First-principles data

Calculations on substitutional In on the Si site (InSi) in GeSiO$_4$ (Cmmm) (1 of 4 replaced) with LDA (remark: doubtful: it includes the strain energy of another functional's geometry) yield a substitutional energy of 6.5 eV.

With HSE06, we obtain for Pb$_4$Te$_3$S (Pm$\bar{3}$m) (remark: doubtful: it includes the strain energy of another functional's geometry) an alloy formation enthalpy from the Fm$\bar{3}$m parent compounds PbS and PbTe of 62.78 meV per atom.

Calculations on a substitutional B impurity at the P site (site 4 of 5) in tantalum tungsten molybdenum phosphide TaWMo3P5 (P3m1) (1 in every 20 substituted) with LAK yield a density of states N(E) averaged over approximately E$_F$ ± 0.4 eV of 0.340 states/eV per atom.

Calculations on Ru2P (Fm-3m) with vdW-DF yield a density of states N(E) averaged over approximately E$_F$ ± 0.2 eV of 1.284 states/eV per atom and an average v$_F$ of 4.725 10⁵ m/s.

Calculations on a 2D form of TiHf$_2$S$_6$ (C2/m) (2-layer) with r2SCAN+D3(BJ) yield a cleaving energy of 0.4 J/m^2.

Calculations on diamond-cubic Ge with r2SCAN yield an isotropic aggregate V$_P$ of 5.230 km s⁻¹, a transverse acoustic velocity v$_T$ in polycrystalline form of 3.229 km s⁻¹ and an elastic-constant Debye temperature T$_D$ of 373.7 K. Measurements on it find a longitudinal speed of sound of 5400 m/s, or 5.4 km/s (low frequency), a transverse speed of sound of 3.18 km/s (298 K, quasi-isotropic) and a Debye temperature of 374 K (compiled low-temperature limit).

With r2SCAN, we obtain for Ti substituting for V (8-fold site) in LiV2O5 (Pnma) (1 in 8) a total spin moment m$_s$ of the cell of 2.999 Bohr magnetons and a maximum local spin moment of 0.941 Bohr magnetons.

Calculations on the (110) facet of Al$_3$PN$_2$ (Cmc2$_1$) (5.0 Å thick film) with HSE06 yield a theoretical direct band gap of 2.969 eV.

Calculations on the (111) facet of fluorite-type CoSi$_2$ (Fm$\bar{3}$m) (18.4 Å thick film) with optB86b-vdW yield a density of states N(E) averaged over approximately E$_F$ ± 0.2 eV of 0.482 states/eV per atom.

With PBEsol, we obtain for WSiC$_2$ (P3m1) a lattice constant a of 3.090 Å, a c-axis lattice parameter of 5.584 Å, a density of 8.484 g/cm^3, a mean nearest-neighbour (NN) spacing of 1.931 Å and a shortest nearest-neighbor distance of 1.878 Å.

Calculations on substitutional Ga on the Si site (GaSi) (next to 4 Ge, 5 Ni and 1 Pt) in Ni$_2$Pt$_2$GeSi$_3$ (P4mm) (biaxial ε$_∥$ = -2% on (001), doping level 1/12) with PBE yield a lattice constant a of 3.291 Å, a c-axis lattice parameter of 10.04 Å, an average bond length at the dopant site (10 nearest neighbors) of 2.660 Å and a relative change in mean atomic volume of 0.338 %.

With MACE-MPA-0 (machine-learned potential), we obtain for substitutional Cl on the Te site (ClTe) (site 2 of 2) in mitrofanovite Pt$_3$Te$_4$ (1 of 16 replaced) (remark: doubtful: it includes the strain energy of another functional's geometry) a substitutional energy of 0.3 eV.